Simulation summary

FeAl6 in Cmcm, Hf substituting for Al (site 2 of 3), 1 in 24
functional: HSEsol
D(E) averaged from about 0.4 eV below to about 0.4 eV above E_F: 0.266 states/eV per atom

Ga3Rh(100) surface in P42/mnm, film thickness 12.9 Å
functional: DFT (r2SCAN)
mean nearest-neighbor separation: 2.437 Å
extent of the slab's atomic coordinates along the surface normal: 11.74 Å
shortest interatomic distance: 2.350 Å

AuBa2N2 in C2/c
functional: DFT-PBEsol
lowest ω_opt(Γ) (< 0 if imaginary): 16.97 1/cm

Cd4Se5TeZn2 in Cm, neutral Cd_i, supercell of 36 atoms
functional: DFT (r2SCAN)
greatest distance moved by any host atom: 0.198 Å

Ir2LaTa2 in I4/mmm, Ni_Ir, 5.56% Ni-doped
functional: BLYP
D(E) averaged from about 0.4 eV below to about 0.4 eV above E_F: 0.652 states/eV per atom

NbO4W(110) surface in I41md, film thickness 4.9 Å
functional: hybrid DFT (HSE06)
D(E) averaged from about 0.2 eV below to about 0.2 eV above E_F: 0.085 states/eV per atom

Hf4ZrRh in P4/mmm, (110) surface, 6.8 Å film
functional: DFT-PBEsol
vacuum work function: 3.99 eV

Ge2Bi3SbTe8 in Cm
functional: r2SCAN+rVV10
directionally averaged hole effective mass (harmonic mean): 0.406 m_e

CuGeAsSe in R3m
functional: PET-OMat-S (machine-learned potential)
E_form: -0.15 eV per atom

Ge4SiSn in P1, As_Sn (next to 2 Ge and 2 Si), sublattice concentration 1/4
functional: DFT (r2SCAN)
D(E) averaged from about 0.4 eV below to about 0.4 eV above E_F: 0.155 states/eV per atom

AuBiCa(110) surface in F-43m, film thickness 9.7 Å
functional: r2SCAN+SOC
surface energy: 0.69 J m⁻²

AgCl3Mg in R-3
functional: r2SCAN+D3(BJ)
theoretical band-gap energy: 3.68 eV

Co3Ir4Ru2 in Imm2
functional: PET-OMat-S (machine-learned potential)
E_form: 0.06 eV per atom

AlGa3Hf8S2 in P1
functional: PET-OMAD-S (machine-learned potential)
S-wave velocity of the polycrystalline material: 2.367 km s⁻¹
θ_D^el: 297.1 K

KP2BiS6 in P21, Se substituting for S (site 2 of 6), 1 in 24
functional: r2SCAN+rVV10
theoretical largest eigenvalue gap in the neighborhood of the Fermi level: 2.560 eV
theoretical energy of the lowest unoccupied state relative to the highest occupied state: 2.560 eV
lab value: undoped KP2BiS6 (P21): band gap 2.3 eV (powder, 295 K, UV-vis diffuse reflectance)

Ga5LaRh in P4/mmm, Zn_Ga (12-fold site), sublattice concentration 1/20
functional: hybrid DFT (HSE06)
energy of substitution: 0.32 eV